Within SevenNet-l3i5 (machine-learned potential), Hf4SnPbAs6 in I-42m (+1.6% biaxial strain in the (100) plane, other dimensions held) (remark: without LO-TO splitting) is found to have a highest Γ-point phonon frequency of 215 cm-1.
CdZn3Se4 in #160 ((11-20) plane strained biaxially by -2.4%) was studied in r2SCAN meta-GGA (remark: without LO-TO splitting), where its highest Γ-point phonon frequency equals 245 cm-1.
Within r2SCAN+D3(BJ)-ATM, moganite (SiO2) in C2/c (+0.5% biaxial strain in the (010) plane) (remark: without LO-TO splitting) is found to have a highest Γ-point phonon frequency of 1201 cm-1. Experiment gives unstrained SiO2 (rutile (stishovite), P42/mnm) a highest zone-centre phonon of 967 cm⁻¹ (Raman scattering).
NaSbO2 in #15 was studied in r2SCAN+D4 (remark: without LO-TO splitting), where its highest Γ-point phonon frequency equals 606 cm-1.